- La2SnSe4 [I-42d]: r²SCAN ΔHf -1.8 eV/atom
- Sr2CoMnO6 [I4/mmm]: r²SCAN maximum atomic magnetic moment μ_max 2.93 μ_B, magnetisation μ0M 0.80 T, abs(P(EF)) 41 %, E(lowest non-FM order) − E(FM) 8 meV per magnetic atom
- BaAlPH2 [Pnma]: a learned potential, on a structure that the potential relaxed and DFT didn't V_MLIP (MLIP-relaxed geometry, not DFT-relaxed) 22.45 Å3/atom, formation energy from a machine-learning potential on its own relaxed structure without DFT relaxation -0.664 eV/atom, energy relative to competing phases from a machine-learning potential, on a geometry optimized with the potential but not with DFT 65 meV atom⁻¹
- YCoGe [Pnma]: r²SCAN net magnetic moment μ 0.0 Bohr magnetons per atom
- cubic CsPbF3 [Pm-3m]: PBE0 net magnetic moment μ 0.0 Bohr magnetons per atom
- Tl2ZnI4 [P2_1]: PBE crystallographic density Dx 5.09 g cm⁻³, E_compound − E_competing phases 1 meV atom⁻¹, cohesive energy Ec 2.14 eV/atom
- RbTaO3 (rubidium tantalate) [C2/m]: r²SCAN crystallographic density Dx 6.13 g cm⁻³, E_compound − E_competing phases 79 meV atom⁻¹, cohesive energy Ec 6.22 eV/atom
- YRe2B2 [Fddd], no spin: r²SCAN volume per atom 15 Å3/atom
- Cs2CoMnF6 [I4/mmm], transition: Curie: r2SCAN+rVV10 fit to orders, Monte Carlo Curie temperature from exchange parameters fitted to energies of magnetic configurations 161 K; vs observed: Cs2CoMnF6 (12R, R-3m): Curie temperature 53 K
- Ba2Ca3AuBi3 [P6_3/mcm], no spin: r²SCAN crystallographic density Dx 6.44 g cm⁻³, cohesive energy Ec 3.33 eV/atom, density of states at the Fermi energy 0.07 per eV per atom
- Li2ZnMo2O5 [Cm]: r2SCAN+U volume per atom 11 Å3/atom
- GdPt2Si [Pnma]: PBE ΔHf -1.1 eV/atom
- MnIrAl [I-4m2]: PBE net magnetic moment μ 0.0 Bohr magnetons per atom
- Ca2Sc2CAs2 [I4/mmm]: r2SCAN+rVV10 volume per atom 21 Å3/atom
- ordered In0.5Al0.5P [Pna2_1]: r²SCAN ΔHf -0.6 eV/atom
- Th2VS5 [Pbam]: r²SCAN calculated lowest direct bandgap 0.24 eV
- Fe3O4 [I41/amd], double counting: following, kelvin: 600: PBEsol+DMFT at 600 K magnetic-ion share of the DOS at whichever edge of that gap has the smaller share 55 %
- MgCu2-type ZrV2: r²SCAN maximum atomic magnetic moment μ_max 1.18 μ_B, magnetisation μ0M 0.00 T, abs(P(EF)) 0.0 %, E(lowest non-FM order) − E(FM) -35 meV per magnetic atom
- NaCuMn3Se4 [Cmme]: r²SCAN maximum atomic magnetic moment μ_max 4.06 μ_B, magnetisation μ0M 0.00 T, E(lowest non-FM order) − E(FM) -364.8 meV per magnetic atom
- Ba2H3PO3(HPO3)2 [P1]: r²SCAN net magnetic moment μ 0.0 Bohr magnetons per atom
- Ba2HgCdTe4 [I-42m]: r²SCAN ΔHf -1.2 eV/atom
- ScSbO4 [I-4]: HSE06 calculated lowest direct bandgap 5.55 eV, crystallographic density Dx 2.34 g cm⁻³
- KAuTe [Cmcm]: PBE volume per atom 38 Å3/atom; vs observed: KAuTe (P63/mmc): volume 30.36 Å³/atom (diffraction)
- LiSbF6 (lithium hexafluoroantimonate) [R-3]: r2SCAN+rVV10 bulk modulus 27 GPa
- TlPrHg2Te4 [P3m1]: r2SCAN+rVV10 bulk modulus 37 GPa
- Ni4CrCl10 [C2/m]: r2SCAN+U+rVV10 ΔHf -1.1 eV/atom
- NaBaSb [F-43m]: r²SCAN volume per atom 41 Å3/atom
- Fe9NbO16 [Pc]: r2SCAN+U ΔHf -1.8 eV/atom
- Li2AuAs [P3121]: r²SCAN volume per atom 18 Å3/atom
- Ca2TiF6 [I4/mmm]: r²SCAN ΔHf -3.9 eV/atom
- CaSi2B2O8 [Pnma]: r²SCAN electronic contribution to the dielectric constant from r2SCAN 2.70
- KCu2F5 [Cmmm]: r²SCAN maximum atomic magnetic moment μ_max 0.72 μ_B, magnetisation μ0M 0.00 T, E(lowest non-FM order) − E(FM) -82 meV per magnetic atom